Computed values

1T-titanium diselenide, under biaxial strain of +0.8% in the (0001) plane
functional: rev-vdW-DF2
volume: 21.6 Å³ per atom
experimental value: unstrained TiSe2 (P-3m1): volume = 21.80 Å³/atom (diffraction)

GaInPAs (R3m, No. 160), under biaxial strain of -1.5% in the (0001) plane
functional: MACE-MPA-0 (machine-learned potential)
volume: 24.7 Å³ per atom

manganese(II) bromide (R-3m, No. 166)
functional: LDA
remark: not the ground state
volume: 24.4 Å³ per atom

NbTiPb2O6 (P4/mmm, No. 123)
functional: SCAN
volume: 12.8 Å³ per atom

MoWSe6 (Pmma, No. 51)
functional: optB88-vdW
volume: 34.1 Å³ per atom

L12 Au3Pt (Pm-3m, No. 221), uniaxial strain ε = +0.5% along [111]
functional: PBEsol
volume: 16.7 Å³ per atom

niobium arsenide (I4_1md, No. 109)
functional: SevenNet-0 (machine-learned potential)
volume: 18.0 Å³ per atom
experimental value: volume = 17.39 Å³/atom (diffraction)

CuNi (Pmmn, No. 59), under biaxial strain of -0.75% in the (001) plane
functional: MEAM (force field)
volume: 11.3 Å³ per atom

NiCoPt2Si4 (Pm, No. 6), under 12 GPa pressure
functional: PBE
volume: 12.9 Å³ per atom

NiHoSi (Pnma, No. 62)
functional: PBE
volume: 16.8 Å³ per atom

TiSnSr2O6 (Pmm2, No. 25)
functional: PBE
volume: 13.1 Å³ per atom

titanium phosphide (P6_3/mmc, No. 194)
functional: MACE-MPA-0 (machine-learned potential)
volume: 15.3 Å³ per atom